First-principles data

Q: What does r2SCAN with the gap of HSE06, with independent particles give for CuNi3O7 [P-1]?
A: The imaginary part of the film's refractive index at 365 nm is 1.50 and the n (film, λ = 365 nm) is 3.93.

Task: estimate the rev-vdW-DF2 result for Ta3Te4 [P63/m] (element: Tl).
Answer: calculated bandgap of the Tl-filled structure 0.00 eV

Task: estimate the Boltzmann transport at a constant relaxation time (r2SCAN's bands fitted to HSE06's, with spin-orbit coupling) result for InSb-I.
Answer: maximum n-type power factor at room temperature (τ = 10 fs) 0.4 μW/(cm K²), n-type PF_max (best axis, 300 K, τ = 10 fs) 0.4 μW/(cm K²), peak thermoelectric power factor (PF) for holes at room temperature with a constant relaxation time of 10 fs 4.0 μW/(cm K²), p-type PF_max (best axis, 300 K, τ = 10 fs) 4.0 μW/(cm K²), conductivity effective mass at a hole concentration of 10²⁰ cm⁻³ and 300 K 0.37 mₑ and p-type Seebeck coefficient S (CRTA, p = 10²⁰ cm⁻³, T = 300 K) 68 uV/K

Q: What does r2SCAN+rVV10 give for Al3GeSb3Sn [R3m]?
A: The bulk modulus B is 57 GPa.

Task: estimate the GGA-PBEsol result for In22O32SnZn [P-42m].
Answer: average volume per atom 14.1 Å³ per atom

Q: What does PBE0 give for ZnSiO3 [Pbca]?
A: The PBE0 band gap is 6.28 eV.

Measurements on CSi (R3m) find a volume of 10.33 Å³/atom (diffraction).
Q: What does HSE06 give for CSi [P-3m1]?
A: The average volume per atom is 10.5 Å³ per atom.

Task: estimate the HSE06 result for S2Se4SiW2 [P-3m1].
Answer: calculated band-gap energy 0.56 eV

Task: estimate the optB86b-vdW result for TaOsSb [F-43m].
Answer: total magnetic moment per atom 0.00 Bohr magnetons per atom

Task: estimate the r²SCAN result for AgO6PbVZr [R3m].
Answer: calculated band-gap energy 2.01 eV

Task: estimate the r2SCANh result for BiF16KO4Ta4 [Pnn2].
Answer: calculated band gap with SOC 4.63 eV, theoretical density 5.17 g cm⁻³ and energy relative to competing phases 49 meV per atom

Task: estimate the r2SCAN+U result for columbite Nb2NiO6(2 1 1).
Answer: VBM depth below vacuum 6.82 eV

Q: What does r²SCAN give for N2O4ScSi2Y [C2/c] (temperature: 300)?
A: The c-axis phonon thermal conductivity κph at room temperature (Boltzmann transport equation, r²SCAN meta-GGA) is 12.52 W/m·K.

Task: estimate the r²SCAN result for Br6I8Pt7 [Pnnm].
Answer: average volume per atom 36.0 Å³ per atom

Task: estimate the r2SCAN+U result for HfO14W6 [P3].
Answer: rigidity modulus 133 GPa and elastic modulus 335 GPa

Q: What does r2SCAN+U give for Mo2O3 [R-3c] (temperature: 300)?
A: The four-phonon contribution to the total scattering rate of heat-carrying phonons at room temperature (BTE, r2SCAN+U) is 2.1 % and the r2SCAN+U BTE phonon MFP at 50% thermal conductivity accumulation at room temperature is 104.2 nm.

Task: estimate the HSE06 result for Cu3Be2B3S8 [P-4].
Answer: total magnetic moment per atom 0.00 Bohr magnetons per atom

Experimentally, PbCrO4 (monazite, monoclinic P21/n, P21/c) has a band gap of 2.3 eV (optical absorption).
Task: estimate the HSE06 result for PbCrO4 [I41/a].
Answer: calculated min. direct gap 2.76 eV

Task: estimate the r2SCAN+rVV10 result for HfO3Sn [R-3].
Answer: rigidity modulus 25 GPa and elastic modulus 63 GPa

Q: What does r2SCAN+rVV10 give for CuP3Si2(0001) [P31] (remark: may be polar)?
A: The specific surface energy is 1.13 J m⁻².

Q: What does r²SCAN give for Nb3Sn2Ta3 [R32]?
A: The rigidity modulus is 24 GPa and the elastic modulus is 68 GPa.

Task: estimate the r²SCAN result for Fe2CoNi8 [C2/m].
Answer: total magnetic moment per atom 1.20 Bohr magnetons per atom

Task: estimate the r²SCAN result for CoTe [P63/mmc].
Answer: bulk modulus B 81 GPa

Task: estimate the evGW0 from r2SCAN result for AgBeHgInTe4 [I-4].
Answer: evGW0 direct band gap 1.17 eV